Computed values

formula, symmetry, experiment, method, rigidity modulus [GPa], Young's modulus [GPa]
Fe4CoRh, "P3m1, trigonal", -, r2SCAN, 106, 271
Na2SnBrCl3, Imm2, -, r2SCAN, 9, 23
TaNb5InBi, Pmm2, -, PBEsol, 35, 98
CeCuS2, "P21/c, monoclinic", -, r2SCAN, 40, 102
Ni2Al, Fm-3m, -, PBEsol, 23, 65
Mg2B2O5, P21/c, "Mg2B2O5 (phase not stated): Young's modulus = 264.6 GPa (single crystal, whiskers, presumably along whisker axis)", r2SCAN, 66, 168
Ag2ZrV5Te8, "P-1, triclinic", -, r2SCAN, 25, 63
Fe2Cr3O12, "Pbcn, orthorhombic", -, r2SCAN+U, 41, 100
IrGe2, Cmce, -, r2SCAN+rVV10, 68, 180
Hg2In4O2SeS4Cl2, "P1, triclinic", -, r2SCAN+rVV10, 12, 33
CsZnBiAs, "I4/mmm, tetragonal", -, r2SCAN+rVV10, 13, 33
Mg4HgCd2ZnSb16, I222, -, r2SCAN+rVV10, 15, 39
AlSb, Pa-3, "AlSb (F-43m): shear modulus = 31.9 GPa, Young's modulus = 83 GPa (polycrystal, 298 K)", r2SCAN+rVV10, 37, 91
Na2WMoO6, Fm-3m, -, r2SCAN, 113, 288
BeBCN3, "P63/m, hexagonal", -, r2SCAN, 75, 186
SiP, "P63/mmc, hexagonal", -, r2SCAN+rVV10, 28, 69
GaGeAsTe, R3m, -, r2SCAN+rVV10, 22, 53
AgCuIn2Te4, "I-42m, tetragonal", -, r2SCAN+rVV10, 17, 46
HgTaO3, P-4n2, -, r2SCAN, 74, 187
ZnSiS3, "P42/mnm, tetragonal", -, r2SCAN, 19, 48
Mg3B2, "R-3m, rhombohedral", -, r2SCAN+rVV10, 55, 134
BaSr2PbTe4, "Pmmm, orthorhombic", -, r2SCAN+rVV10, 21, 54
SrB4O7, "Pmn21, orthorhombic", -, r2SCAN, 131, 310
SrCdOS, "P63mc, hexagonal", -, r2SCAN, 27, 70
K2OsO4, "Pbam, orthorhombic", -, r2SCAN+rVV10, 29, 77
Pb7Mn2Si6O21, "R-3, rhombohedral", -, r2SCAN, 33, 82
VIrGe, "F-43m, cubic", -, r2SCAN+rVV10, 74, 199
Rb4SnO4, "P-421c, tetragonal", -, r2SCAN, 7.1, 19.5
Cd2AsI, Pmn21, -, r2SCAN+rVV10, 8, 21
CuHfZr3Ta3O16, "P1, triclinic", -, r2SCAN, 83.1, 218
CuCdSi3Sb5, "P1, triclinic", -, r2SCAN+rVV10, 31, 80
Mo3Re2Tc3, "R32, rhombohedral", -, r2SCAN, 114, 305